Within GGA-PBEsol, Li2BaSrCl6 (P4/mmm) is found to have a cell volume per atom of 21.5 Å³ per atom. ordered Hg0.5Zn0.5S (P6_3mc) was studied in Stillinger-Weber (force field), where its cell volume per atom equals 22.3 Å³ per atom. Within LDA, rock-salt CaSe (Fm-3m) is found to have a cell volume per atom of 24.4 Å³ per atom. barium iron niobate (P4/mmm) (P4/mmm configuration, 33% heteroatomic pairs) was studied in r²SCAN (remark: not the ground state), where its cell volume per atom equals 13.4 Å³ per atom. Within r²SCAN, BaPbZr2O6 (Pmm2) ((001) in-plane biaxial strain of +3%) is found to have a cell volume per atom of 15.4 Å³ per atom. Within SevenNet-l3i5 (machine-learned potential), MnVAsP (P3m1) is found to have a cell volume per atom of 14.3 Å³ per atom. Within GGA-PBE, Ca2PbZrO6 (Fm-3m) is found to have a cell volume per atom of 14.6 Å³ per atom. YGa3O6 (R3) was studied in GFN1-xTB (tight binding), where its cell volume per atom equals 9.9 Å³ per atom. Experimentally, Hf (P63/mmc) has a volume of 22.35 Å³/atom (diffraction). hafnium (P6/mmm) was studied in PET-OMat-S (machine-learned potential), where its cell volume per atom equals 22.3 Å³ per atom. Within MACE-MPA-0 (machine-learned potential), Sn3GeO8 (Pmm2) is found to have a cell volume per atom of 11.9 Å³ per atom. Experimentally, ZrP (Fm-3m) at ambient pressure has a volume of 18.30 Å³/atom (diffraction). zirconium monophosphide (Fm-3m) (pressurized to 2.5 GPa) was studied in LAK, where its cell volume per atom equals 18.6 Å³ per atom. Cu3In2AlO6 (C2/m) (-1% uniaxial strain along [100]) was studied in GGA-PBEsol, where its cell volume per atom equals 12.4 Å³ per atom. Measurements on unstrained CeO2 (Fm-3m) find a volume of 13.20 Å³/atom (diffraction). ceria (cerium dioxide) ((111) in-plane biaxial strain of +2%) was studied in SevenNet-0 (machine-learned potential), where its cell volume per atom equals 13.8 Å³ per atom. Within PET-MAD-S 1.6 (machine-learned potential), Ga2AlInO6 (R3) is found to have a cell volume per atom of 10.0 Å³ per atom. Within PET-OMat-S (machine-learned potential), MnPtNi (P3m1) (remark: not the ground state) is found to have a cell volume per atom of 13.6 Å³ per atom. ScGaN2 (C2/m) (+3% biaxial strain in the (001) plane) was studied in GGA-PBE, where its cell volume per atom equals 11.1 Å³ per atom.